First-principles data

| formula | space group | case | observed | theory | remark | result |
|---|---|---|---|---|---|---|
| Ba2InTaO6 | Fm-3m | - | - | DFT (r2SCAN) | doubtful | electron band mass 2.46 mₑ |
| LaAl2GaO6 | R3 | - | - | DFT (PBEsol) | - | Debye temperature Θ_D from the average sound velocity 604.5 K |
| 2H Cu3Al martensite | - | (010) plane strained biaxially by +1% | - | PET-OMat-S (machine-learned potential) | - | elastic strain energy 1.574 meV/atom; direction-averaged in-plane stress σ_ip (positive for tension) 2.113 GPa |
| VTaNbC3 | Cm | - | - | DFT (r2SCAN) | - | theoretical density 9.541 g/cc; mean nearest-neighbor separation 2.168 Å |
| VSiCSn | Pmm2 | - | - | DFT (LDA) | not the ground state | magnetization M 0.20 Bohr magnetons per atom |
| Zn3Sb2 | Pn-3m | - | - | PBE+D3 | - | volume 24.8 A^3/atom |
| NbMo2ReS8 | P-6m2 | (0001) plane strained biaxially by -1.5% | - | PBE+D3(BJ) | - | volume 17.1 A^3/atom |
| HfTiO4 | P-4m2 | - | - | BLYP | doubtful | harmonic mean of the directional hole effective masses 1.162 mₑ |
| Ga3Al2Sb5 | R3m | - | - | DFT (PBE) | - | volume 30.1 A^3/atom |
| MgZn4O5 | Cm | (100) plane strained biaxially by +0.5% | - | DFT (r2SCAN) | - | volume 11.9 A^3/atom |
| face-centered cubic Cu | - | - | volume 11.81 Å³/atom (diffraction) | GFN1-xTB (tight binding) | - | volume 14.0 A^3/atom |
| Ti5RuAlC3 | R3m | - | - | DFT (r2SCAN) | - | volume 12.6 A^3/atom |